First-principles data

HSE06 predicts that NiSnO2(OH)2 (space group Pc) has a calculated Eg (direct) of 3.73 eV.
HSE06 predicts that Cs2NaCeF6 (space group Fm-3m) has a calculated Eg (direct) of 4.46 eV.
r²SCAN predicts that Sr2FeCrAsO3 (space group P4/nmm, #129) has a calculated Eg (direct) of 0.46 eV.
HSE06 gives K2BiGaF6 (space group P2/m) a calculated Eg (direct) of 0.66 eV.
r2SCAN+U predicts that CaNi2O4 (space group Imma, #74) has a calculated Eg (direct) of 1.18 eV.
r2SCAN+rVV10 predicts that SiCCl3F3 (space group C2/m, #12) has a calculated Eg (direct) of 6.77 eV.
r2SCAN+U+rVV10 gives NaMnF4 (space group P2/c) a calculated Eg (direct) of 2.41 eV.
r²SCAN gives Rb2NiMn2O6 (space group C2/m, #12) a calculated Eg (direct) of 1.89 eV.
When ZnSe (P63mc) is measured, the band gap is 2.8 eV (wurtzite, 0 K, direct) and the density is 5.26 g/cm³ (wurtzite, 300 K). r2SCANh gives wurtzite ZnSe a calculated Eg (direct) of 2.52 eV, a crystal density of 5.27 g/cm3 and a decomposition energy ΔEd (compound minus competing phases) of -549 meV/atom.
HSE06 gives AuICl (space group C2/c) a calculated Eg (direct) of 1.24 eV.
PBE gives reidite (ZrSiO4) (space group I41/a) a calculated Eg (direct) of 4.27 eV.
HSE06 gives Tl3PbCl5 (space group P41) a calculated Eg (direct) of 3.93 eV.
HSE06 predicts that LiMg2InS4 (space group Pmn2_1, #31) has a calculated Eg (direct) of 3.87 eV.
r2SCAN+rVV10 gives ordered KTe0.5Se1.5 (space group Cc, #9) a calculated Eg (direct) of 2.32 eV.
HSE06+D3 predicts that CuHgTeI (space group Pmma, #51) has a calculated Eg (direct) of 2.02 eV, a crystal density of 7.15 g/cm3 and a decomposition energy ΔEd (compound minus competing phases) of 38 meV/atom.
r2SCAN+rVV10 predicts that CsLi2Br3 (space group Cmc2_1, #36) has a calculated Eg (direct) of 5.17 eV.
HSE06 gives KBiIn2O6 (space group C2/m, #12) a calculated Eg (direct) of 3.22 eV.
HSE06 gives TaOF3 (space group I4/m, #87) a calculated Eg (direct) of 5.85 eV.
HSE06 predicts that BaBiCuTe3 (space group Cmcm, #63) has a calculated Eg (direct) of 1.53 eV.
In experiments on Li2BaGeS4 (I-42m), the band gap is 3.66 eV (powder). HSE06 predicts that Li2BaGeS4 (space group I-42m, #121) has a calculated Eg (direct) of 3.22 eV.
HSE06 predicts that LaHg2F7 (space group Immm, #71) has a calculated Eg (direct) of 3.61 eV.
HSE06 predicts that Bi3InO5Te (space group Pc, #7) has a calculated Eg (direct) of 1.72 eV.
HSE06 gives β-HfNBr (space group R-3m) a calculated Eg (direct) of 3.48 eV.
r2SCAN+U gives Be2CrF7 (space group R-3) a calculated Eg (direct) of 4.25 eV.